First-principles data

1. In3Al2Sb5 [R3m]: HSE06 atomic volume 32.7 Å^3/atom
2. Hg4SSe2Te [Cmmm]: PBEsol E_form -0.08 eV atom⁻¹
3. V-Cr-Ni compound VCrNi10 [C2/m]: r²SCAN (remark: doubtful) ΔH_mix relative to CrNi5 (Cmmm) and VNi5 (Cmmm) -1.344 meV per atom, ν_VRH 0.284, longitudinal sound velocity vl (polycrystalline) 6.243 km/s, vt (polycrystal) 3.431 km/s, Debye temperature from elastic constants 514.9 K
4. Ca-Co-Au compound Ca2Co3Au [R-3m], +1% biaxial strain in the (10-10) plane: r²SCAN+rVV10 electronic DOS in a window of about ±0.2 eV centered on the Fermi energy 0.594 states/eV per atom, spin polarization near the Fermi level -59.03 %, max. atomic spin moment ms 1.699 μB
5. calcium palladium ruthenium silicide CaPdRuSi2 [I-4m2]: r²SCAN electronic DOS in a window of about ±0.2 eV centered on the Fermi energy 0.319 states/eV per atom
6. Ta-Zr-Ru compound Ta2Zr2Ru [I4/mmm], on the lattice of Ta2Nb2Ru: r²SCAN-L electronic DOS in a window of about ±0.2 eV centered on the Fermi energy 0.935 states/eV per atom
7. CdAl2SeTe3 [P1]: r²SCAN average electron effective mass 0.21 m0
8. W-Mo compound W3Mo5 [Im-3m]: revTPSS calculated energy band gap 0.00 eV
9. Cu-In-Pd compound CuInPd [P21/m]: MACE-MPA-0 (machine-learned potential) Voigt–Reuss–Hill shear modulus 31.20 GPa, isotropic Young's modulus in the Voigt–Reuss–Hill (VRH) scheme 85.84 GPa, ν_VRH 0.376, longitudinal sound velocity vl (polycrystalline) 3.997 km/s, vt (polycrystal) 1.784 km/s, Debye temperature from elastic constants 237.4 K
10. V-Co compound VCo2 [Immm]: MACE-MPA-0 (machine-learned potential) Voigt–Reuss–Hill shear modulus 75.37 GPa, isotropic Young's modulus in the Voigt–Reuss–Hill (VRH) scheme 202.6 GPa, ν_VRH 0.344, longitudinal sound velocity vl (polycrystalline) 6.168 km/s, vt (polycrystal) 3.010 km/s, Debye temperature from elastic constants 449.5 K
11. molybdenum aluminum boride MoAlB4 [P6/mmm], -2.4% uniaxial strain along [1-100]: OFR2 electronic DOS in a window of about ±0.2 eV centered on the Fermi energy 0.367 states/eV per atom, E(ε) − E(0) 8.434 meV per atom, uniaxial normal stress (compression negative) -13.02 GPa
12. HfSiO4 [I41/amd], -1% uniaxial strain along [110]: PET-MAD-S 1.6 (machine-learned potential) atomic volume 10.8 Å^3/atom; vs experiment: unstrained HfSiO4 (I41/amd): volume 10.73 Å³/atom (diffraction)
13. Ca-Y-Ag-Au compound CaY2Ag2Au [I4mm]: MACE-MPA-0 (machine-learned potential) E_form -0.52 eV atom⁻¹
14. KGaSi [P63/mmc]: LDA (remark: doubtful: it includes the strain energy of another functional's geometry) E_form -0.13 eV atom⁻¹
15. zirconium monotelluride (ZrTe) [P-6m2], +0.8% biaxial strain in the (10-10) plane: PET-OMat-S (machine-learned potential) lowest zone-center optical phonon frequency (negative if imaginary) 199.6 1/cm
16. gamma-gallium(II) selenide [R3m], +2% uniaxial strain along [1-100]: HSE06+D3 calculated energy band gap 1.68 eV; vs experiment: unstrained GaSe (R3m): band gap 2.1 eV (Photoluminescence)
17. strontium iridium boride SrIr2B2 [Fddd]: r²SCAN lattice parameter along the a axis 6.064 angstrom, b 9.418 angstrom, lattice parameter c 10.71 angstrom, mass density 10.72 g/cm³, avg. NN distance rNN 2.299 angstrom; vs experiment: a = 6.027, b = 9.404, c = 10.723 Å (diffraction, on the paper's own axes)
18. SnSi8C [R3m]: PBEsol atomic volume 19.2 Å^3/atom
19. hafnium niobium silicide HfNb2Si6 [C222]: PBEsol (remark: without LO-TO splitting) top zone-centre optical mode 393 1/cm
20. Fe-Ni compound FeNi5 [P-6m2]: PBEsol electronic DOS in a window of about ±0.2 eV centered on the Fermi energy 1.441 states/eV per atom, spin polarization near the Fermi level -72.36 %, Voigt–Reuss–Hill shear modulus 91.72 GPa, isotropic Young's modulus in the Voigt–Reuss–Hill (VRH) scheme 241.3 GPa, elastic stiffness constant C11 359.6 GPa, elastic stiffness constant C12 166.0 GPa
21. CaYIr2Ga [Imm2], +1.5% shear strain between [001] and [100]: r²SCAN electronic DOS in a window of about ±0.2 eV centered on the Fermi energy 0.520 states/eV per atom, E(ε) − E(0) 0.663 meV per atom, stress in shear 0.698 GPa
22. P [R-3m]: SevenNet-0+D3(BJ) (machine-learned potential) atomic volume 23.6 Å^3/atom; vs experiment: P (Cmce): volume 19.03 Å³/atom (293 K, diffraction)
23. delafossite silver indium oxide [R-3m]: CAM-B3LYP calculated energy band gap 4.67 eV; vs experiment: optical gap 1.9 eV (optical onset)
24. In2GaPSb2 [I-4m2]: LDA (remark: doubtful: it includes the strain energy of another functional's geometry) E_form -0.11 eV atom⁻¹